Simulation summary

LC-ωPBE run on Cu2ZnSnS4 in I-4, on the r2SCAN structure finished: theoretical minimum vertical gap between the valence and conduction bands = 6.05 eV
DD-RSH-CAM with spin-orbit coupling run on orthorhombic VAgRb2S4 in Fddd, #70, on the r2SCAN+rVV10 structure finished: theoretical E_gap = 3.43 eV
LAK run on ScF3 in Pm-3m finished: heat of formation = -4.34 eV/atom [lab value: formation enthalpy = -1629.2 kJ/mol (298 K)]
optB88-vdW run on CsSnI3 in Pnma (remark: it relaxed far from the starting structure) finished: heat of formation = -1.00 eV/atom
DFT-r2SCAN run on RbTi2(PO4)3 in R-3c finished: atomization energy per atom = 5.81 eV/atom
vdW-DF-cx run on NbS2Cl2 in C2/m finished: lattice parameter a = 6.216 angstrom, b = 11.058 angstrom, c = 6.688 angstrom, interaxial angle β = 110.80 ° [lab value: a = 6.278, b = 11.091, c = 6.693 Å (crystal structure determination, on the paper's own axes)]
r²SCAN+rVV10 run on skutterudite CoAs3 in Im-3 finished: G_iso = 98.7 GPa, E (polycrystalline average) = 235 GPa, ν (polycrystalline) = 0.193, elastic stiffness coefficient c11 = 278 GPa, elastic stiffness coefficient c12 = 52.8 GPa, elastic stiffness coefficient c13 = 52.8 GPa
MS2 run on fct iron platinum finished: lattice parameter a = 2.721 angstrom, c = 3.653 angstrom [lab value: a = 2.719, c = 3.722 Å (CuAu type (L1_0), primitive tetragonal cell, c/a = 1.369)]
AM05 run on Na2Ga2GeS6 in Fdd2 finished: theoretical minimum vertical gap between the valence and conduction bands = 2.77 eV [lab value: band gap = 3.1 eV]
optB88-vdW run on CsOs2O6 in Fd-3m finished: heat of formation = -1.47 eV/atom
HLE17 run on Tl2Hg3Te4 in C2/c, on the r2SCAN+rVV10 structure finished: theoretical minimum vertical gap between the valence and conduction bands = 0.98 eV [lab value: optical gap = 0.9 eV (at an unstated temperature)]
optB88-vdW run on cubic In3Gd in Pm-3m, #221 finished: Gd spin moment = 7.00 μ_B
DD-RSH-CAM with spin-orbit coupling run on β-strontium cyanamide, on the r2SCAN structure finished: theoretical E_gap = 5.96 eV
HSE06+D3 run on orthorhombic copper thiophosphate in Pmn21, #31 finished: theoretical E_gap = 2.49 eV
r²SCAN+D3 run on argutite (germanium dioxide) finished: heat of formation = -1.87 eV/atom [lab value: formation enthalpy = -138.6 kcal/mol (tetragonal, 298 K)]
revPBE+D3 run on tetragonal ZnNa2Ge2Se6 in I4/mcm, #140 finished: heat of formation = -0.61 eV/atom
r²SCAN+D4 run on hexagonal diiron phosphide in P-62m, #189 finished: incompressibility = 233 GPa [lab value: bulk modulus = 165 GPa (powder)]
DFT-PBEsol run on trigonal manganese(II) bromide in P-3m1, #164 finished: cell volume per atom = 26.9 Å³/atom
DFT-PBEsol run on Mo2N in I41/amd finished: Mo spin moment = 0.00 μ_B
vdW-DF3-opt2 run on Ca3Cr2Si3O12 in Ia-3d (remark: in its own antiferromagnetic order) finished: magnetization M = 0.00 μB/atom
optB86b-vdW run on ZrSnS3 in Pnma (remark: without LO-TO splitting) finished: highest phonon wavenumber at q = 0 (without LO–TO splitting) = 330 1/cm [lab value: highest zone-centre phonon = 331.5 cm⁻¹ (single crystal, 5 K, Raman)]
DFT-r2SCAN run on wulfenite (lead molybdate) in I41/a, #88 finished: elastic stiffness coefficient c44 = 27.0 GPa, elastic stiffness coefficient c66 = 39.7 GPa [lab value: C44 = 26.4 GPa (wulfenite, single crystal, 298 K), C66 = 35.4 GPa (experiment of Gabrielyan 1975)]
r²SCAN0 run on rhombohedral cuprous chromite in R-3m, #166 finished: theoretical minimum vertical gap between the valence and conduction bands = 4.62 eV [lab value: smallest direct gap = 3.24 eV (powder, 295 K, diffuse reflectance)]
BEEF-vdW run on rock-salt SrO in Fm-3m finished: cell volume per atom = 17.8 Å³/atom [lab value: volume = 17.19 Å³/atom (298 K, diffraction)]
vdW-DF2 run on body-centered cubic potassium finished: cell volume per atom = 69.2 Å³/atom [lab value: volume = 72.23 Å³/atom (78 K, diffraction)]
DFT (LDA) run on MgTa2O6 in P42/mnm finished: cell volume per atom = 11.1 Å³/atom [lab value: volume = 11.38 Å³/atom (diffraction)]
PBE+D3 run on wurtzite beryllium oxide finished: cell volume per atom = 6.8 Å³/atom [lab value: volume = 6.90 Å³/atom (diffraction)]
DFT (LDA) run on tetragonal red lead in P42/mbc, #135 finished: lattice parameter a = 8.700 angstrom, c = 6.601 angstrom [lab value: a = 8.815, c = 6.565 Å (minium)]
PET-MAD (a learned potential that was trained on r²SCAN), at its own relaxed structure and not DFT's run on Li2B4O7 in I41cd finished: cell volume per atom = 9.0 Å³/atom [lab value: volume = 8.89 Å³/atom (diffraction)]
r²SCAN0 run on B2 MgY in Pm-3m, #221 finished: G_iso = 27.9 GPa, E (polycrystalline average) = 69.7 GPa, ν (polycrystalline) = 0.248, elastic stiffness coefficient c11 = 61.8 GPa, elastic stiffness coefficient c12 = 38.3 GPa, elastic stiffness coefficient c13 = 38.3 GPa [lab value: shear modulus = 26.8 GPa (Voigt average from measured stiffnesses), C11 = 53.3 GPa, C12 = 36.4 GPa]
DFT (LDA) run on EuCdGeSe4 in Ama2 finished: theoretical minimum vertical gap between the valence and conduction bands = 0.12 eV [lab value: band gap = 2.25 eV (orthorhombic)]
r²SCAN+D3 run on chalcopyrite silver aluminum selenide finished: cell volume per atom = 24.2 Å³/atom [lab value: volume = 23.83 Å³/atom (diffraction)]